First-principles data

Formula	Space group	Case	Functional	Remark	Result	measured
ScSbSe3	#11	-	DD-RSH-CAM	-	calculated lowest direct bandgap 1.571 eV	-
Pt2Mo-type VNi2	-	-	HSE	-	density of states within about 0.2 eV of the Fermi energy 0.584 states/eV per atom; avg. Fermi velocity v_F 5.136 10⁵ m/s	-
KRhF6	#148	-	GGA-PBEsol	doubtful: two programs disagree under PBEsol	atomic volume 19.2 Å^3/atom	-
antimony(III) oxide	#43	-	DSH	-	calculated lowest direct bandgap 5.670 eV	Sb2O3 (Pccn): band gap = 3.32 eV (powder, UV-Vis diffuse reflectance)
antiperovskite Ca3SnO	#221	+0.75% isotropic strain within the (110) plane	GGA-PBEsol	without LO-TO splitting	top zone-centre optical mode 295 cm-1	-
Nb4V2Mo3	#164	-	MACE-MPA-0 (machine-learned potential)	-	min. optical phonon freq. at Γ (imag. as negative) 120.9 cm-1	-
ZrVRu2	#225	-	r²SCAN	-	ΔE_f -0.39 eV/atom	-
Sn2ZrS3Te3	P3m1	-	LDA	-	density of states within about 0.2 eV of the Fermi energy 0.374 states/eV per atom	-
Ti2Nb2C3	I4/mmm	-	GGA-PBEsol	-	atomic volume 11.9 Å^3/atom	-
Mg2CdNi3Zn2	#71	-	rev-vdW-DF2	doubtful: it includes the strain energy of another functional's geometry	ΔE_f -0.15 eV/atom	-
Ag2Al2STeSe2	#5	-	r²SCAN	-	min. optical phonon freq. at Γ (imag. as negative) 29.40 cm-1; mean electronic dielectric constant ε_∞ 6.293; long-wavelength index of refraction (isotropic average) 2.509	-
Ag2Zn3Al	#166	-	HSE	-	density of states within about 0.2 eV of the Fermi energy 0.243 states/eV per atom	-